Simulation summary

Cu3SbS4 (P-43m), +2.4% uniaxial strain along [111]
functional: PET-OMat-S (machine-learned potential)
remark: without LO-TO splitting
highest Γ-point phonon frequency: 287 cm-1
measured: Cu3SbS4 (I-42m): highest zone-centre phonon 344 cm⁻¹ (film, Raman)

ScLaMg₆ (No. 123)
functional: PET-OMat-S (machine-learned potential)
remark: without LO-TO splitting
highest Γ-point phonon frequency: 248 cm-1

TeO3 (Pnna)
functional: HSE06 hybrid DFT
calculated lowest direct bandgap: 3.288 eV

HfSn2PtS8 (C2/m), +3% biaxial strain in the (100) plane
functional: DD-r²SCANH+SOC
calculated lowest direct bandgap: 1.983 eV

PbBr₂ (No. 225)
functional: revPBE0
volume per atom: 34.3 A^3/atom
measured: PbBr2 (Pnma): volume 30.34 Å³/atom (diffraction)

La2VNiO6 (R-3)
functional: PBEsol+SOC
remark: not the ground state
magnetic moment: 0.24 μ_B/atom

Al₃GaN₂As₂ (No. 156)
functional: HISS+SOC
volume per atom: 16.0 A^3/atom

ordered LaSe₀.₅S₁.₅ (No. 44)
functional: DFT (PBEsol)
bulk modulus B: 53 GPa

Sn₄MgSe₅ (No. 166), under biaxial strain of -0.5% in the (0001) plane
functional: DFT (PBEsol)
density of states within about 0.2 eV of the Fermi energy: 0.046 states/eV per atom
elastic strain energy: 0.340 meV/atom
avg. in-plane stress (+ = tension): -0.377 GPa

TiHf₃CN₃ (No. 107)
functional: DFT (PBEsol)
lowest zone-center optical phonon frequency (negative if imaginary): 135.6 cm-1
ab-plane electron-phonon resistivity at room temperature: 14.78 μΩ·cm
300 K lattice-scattering resistivity along c: 32.59 μΩ·cm
electron-phonon coupling parameter: 0.523
electron mean free path λ (300 K): 6.144 nm

HfCaN₂ (No. 122)
functional: AM05
remark: doubtful: it includes the strain energy of another functional's geometry
formation energy: -1.39 eV atom⁻¹

NiPt2Fe (P4/mmm)
functional: HSE06 hybrid DFT
magnetic moment: 1.41 μ_B/atom

InSrGeH (No. 156)
functional: RPA@r²SCAN
formation energy: -0.43 eV atom⁻¹

In2CH2 (P-3m1)
functional: DFT (PBEsol)
calculated energy band gap: 0.96 eV

Sc₂Si₂Se₇ (No. 12)
functional: MACE-MPA-0 (machine-learned potential)
formation energy: -0.80 eV atom⁻¹

NbHfSc₂O (No. 123)
functional: HSE06 hybrid DFT
calculated energy band gap: 0.00 eV

Ti₂Hf₂Se₃S₅ (No. 1)
functional: r²SCAN+rVV10
calculated energy band gap: 0.34 eV

BiSbIn₂O₆ (No. 31), uniaxial strain ∥ [001]: +2%
functional: DD-RSH-CAM+SOC
calculated energy band gap: 3.44 eV

CdCaAsCl (No. 166)
functional: rVV10
single-crystal elastic constant C13: 32.74 GPa
single-crystal elastic constant C33: 38.98 GPa
single-crystal elastic constant C44: 25.44 GPa
VRH Poisson's ratio: 0.297

wurtzite AlSb
functional: r2SCAN meta-GGA
cell length a: 4.359 Å
c-axis length: 7.183 Å
mass per unit volume: 4.179 g/cm3
average nearest-neighbor distance ⟨d_NN⟩: 2.675 Å
shortest center-to-vertex distance in the Sb coordination polyhedron: 2.675 Å
longest center-to-vertex distance in the Sb coordination polyhedron: 2.685 Å
measured: AlSb (F-43m): density 4218 kg/m³ (298 K)

Ir₃Cr (No. 221)
functional: TASK
remark: doubtful
magnetic moment: 0.37 μ_B/atom

Al₅PAsSb₃ (No. 44)
functional: DFT-LDA
remark: doubtful: it includes the strain energy of another functional's geometry
formation energy: -0.30 eV atom⁻¹

AlGa₆N₇ (No. 119)
functional: PET-OMat-S (machine-learned potential)
remark: without LO-TO splitting
highest Γ-point phonon frequency: 740 cm-1

Sn₂TiHfC₄ (No. 156)
functional: r2SCAN meta-GGA
remark: without LO-TO splitting
highest Γ-point phonon frequency: 736 cm-1

CaOCl (No. 12)
functional: r²SCAN+D3(BJ)
lowest zone-center optical phonon frequency (negative if imaginary): 98.78 cm-1

CuIn2AsSe2 (I-4m2), -1.5% biaxial strain in the (001) plane
functional: BEEF-vdW
volume per atom: 27.2 A^3/atom

LuNaPo₂ (No. 166)
functional: DFT (PBEsol)
Debye temperature from elastic constants: 155.8 K

AuPrSi (No. 186)
functional: PBEsol+U
remark: doubtful: the run may have ended in a false, metastable or unconverged electronic or spin state
magnetic moment: 0.74 μ_B/atom

IrRbS₂ (No. 160), lattice parameters set to CsIrS₂ values
functional: PET-OMAD-S (machine-learned potential)
remark: without LO-TO splitting
highest Γ-point phonon frequency: 332 cm-1

TlMgF₃ fluoroperovskite
functional: r²SCAN+SOC
volume per atom: 13.6 A^3/atom

InZr₂C MAX phase (No. 194)
functional: DFT (PBEsol)
volume per atom: 17.9 A^3/atom

PdPtZn10 (C2/m)
functional: r2SCAN meta-GGA
lowest zone-center optical phonon frequency (negative if imaginary): 62.79 cm-1